According to hybrid DFT (HSE06), LiAuSn in P6_3/mmc has a DOS near EF (about ±0.2 eV) of 0.241 states/eV per atom.

According to r²SCAN+D3(BJ)-ATM, Zr2TiSSe5 in Cm (at 2 GPa) has a cell volume per atom of 22.8 Å^3/atom.

According to DFT-PBEsol, Mg2SiGeP4 in I-4 (remark: without LO-TO splitting) has a maximum zone-center phonon frequency (no LO-TO splitting) of 469 1/cm.

According to hybrid DFT (HSE06), CdZnSe2 in P-4m2 (-2% biaxial strain in the (001) plane) has a calculated band gap of 1.80 eV. Measurements on unstrained CdZnSe2 (alloy, F-43m) find a band gap of 2.1 eV (experimental value quoted from Adachi's 2009 compilation).

At the r²SCAN+D4 level, BaSrAl3GaO8 in P3 shows a cell volume per atom of 13.7 Å^3/atom.

According to DFT (r2SCAN), In4AlP4As in I-4m2 (remark: without LO-TO splitting) has a maximum zone-center phonon frequency (no LO-TO splitting) of 408 1/cm.

According to optB88-vdW, Fe2CoPtNi2 in P4mm (remark: doubtful: it includes the strain energy of another functional's geometry) has a formation energy from the elements of -0.01 eV/atom.

At the DFT (LDA) level, ScHfAl in P4/nmm (remark: doubtful: it includes the strain energy of another functional's geometry) shows a formation energy from the elements of -0.18 eV/atom.